First-principles data

* CaBi$_{2}$ (space group Cmcm, orthorhombic): DFT (PBEsol) volume per atom 29.8 Å³/atom; vs observed: volume 30.82 Å³/atom (diffraction)
* WMoSe$_{4}$ (space group Cm, monoclinic): r²SCAN+D3(BJ) volume per atom 20.5 Å³/atom
* orthorhombic PtSi (space group Pnma): DFT (PBEsol) volume per atom 14.9 Å³/atom; vs observed: volume 14.95 Å³/atom (diffraction)
* Hf$_{8}$B$_{3}$NO$_{4}$ (space group R$\bar{3}$m, rhombohedral): MACE-MPA-0 (machine-learned potential) volume per atom 12.7 Å³/atom
* TaMnIrAl (space group F$\bar{4}$3m, cubic): DFT-LDA volume per atom 13.7 Å³/atom
* Al$_{6}$WO$_{12}$ (space group R$\bar{3}$, rhombohedral): MACE-MPA-0+D3(BJ) (machine-learned potential) volume per atom 9.2 Å³/atom
* B1 PbSe: DFT-LDA volume per atom 27.4 Å³/atom; vs observed: volume 28.67 Å³/atom (298 K, diffraction)
* Al$_{3}$InAs$_{4}$ (space group P$\bar{4}$3m, cubic): DFT (PBE) volume per atom 24.9 Å³/atom
* Hf$_{2}$Co$_{3}$GeSi$_{3}$ (space group Amm2, orthorhombic): DFT (PBE) volume per atom 14.2 Å³/atom
* AlIn$_{2}$GaAs$_{2}$P$_{2}$ (space group Cmm2, orthorhombic): DFT-LDA volume per atom 23.5 Å³/atom
* HfTiGe2Si2 (space group C2): PET-OMAD-S (machine-learned potential) volume per atom 15.7 Å³/atom
* AlGaAs$_{2}$ (space group P4/mmm, tetragonal): SCAN volume per atom 18.5 Å³/atom
* CaMgRh$_{4}$O$_{8}$ (space group F$\bar{4}$3m, cubic): SevenNet-0 (machine-learned potential) volume per atom 12.3 Å³/atom
* ZrTi$_{3}$GaAl$_{3}$ (space group Pm, monoclinic): DFT (PBE) volume per atom 16.9 Å³/atom
* SrNi$_{2}$As$_{2}$ (space group I4/mmm, tetragonal): DFT (PBE) volume per atom 18.4 Å³/atom
* HfZrTi$_{2}$O$_{8}$ (space group P2, monoclinic): vdW-DF-cx volume per atom 11.2 Å³/atom